First-principles data

MgGa2GeN4 [I-42m]; DD-r²SCANH with spin-orbit coupling; calculated band gap 3.97 eV
sodium dysprosium sulfide NaDyS2 [R-3m, #166]; DD-r²SCANH (remark: 4f levels left out); calculated band gap 3.83 eV
Ba3MgSi2O8 [C2/c]; hybrid DFT (HSE06); calculated band gap 6.57 eV
In7GaO12 [C2/c]; an optimally tuned hybrid with spin-orbit coupling; calculated band gap 3.14 eV
calcium metagermanate (CaGeO3) [P-1, #2]; hybrid DFT (HSE06); calculated band gap 5.21 eV
Cd4Ag7KSi4S16 [P1, #1]; r²SCANh; calculated band gap 2.24 eV
Sr4AlTaO8 [Cmmm]; hybrid DFT (HSE06); calculated band gap 4.97 eV
Mg2CdTeSe2 [Cmc21]; HSEsol; calculated band gap 2.74 eV
bismuth niobate (BiNbO4) [Pnna, #52]; an optimally tuned hybrid with spin-orbit coupling; calculated band gap 4.39 eV [observed: band gap 3.08 eV (powder, diffuse reflectance)]
strontium zinc nitride Sr2ZnN2 [I4/mmm, #139]; hybrid DFT (HSE06); calculated band gap 1.68 eV
barium titanium nitride BaTiN2 [P4/nmm, #129]; hybrid DFT (HSE06); calculated band gap 1.74 eV
calcium mercury niobium oxide Ca7HgNb16O32 [Cm, #8]; r²SCANh; calculated band gap 0.53 eV